Simulation summary

## cubic ordered Al₀.₂₅Ga₀.₇₅Sb (space group P4̄3m), neutral Cu at an interstitial site (Cuᵢ), 32-atom simulation cell
DFT-PBE results
maximum atomic displacement in the host lattice: 0.100 Å

## MoNbSe4 (space group P-6m2), Cl substituting for Se (next to 3 Nb), 6.25% Cl
rev-vdW-DF2 results
electronic DOS in a window of about ±0.4 eV centered on the Fermi energy: 0.301 states/eV per atom

## monoclinic FeNi (space group P2/m), (001) surface plane, 6.2 Å thick film
CHGNet 0.3.0 (machine-learned potential) results
E_surf: 1.16 J m-2

## zinc telluride (ZnTe), (110) surface plane, 13.1 Å thick film
HSEsol results
IP: 5.79 eV
observed: ionisation energy = 5.76 eV ((110) face)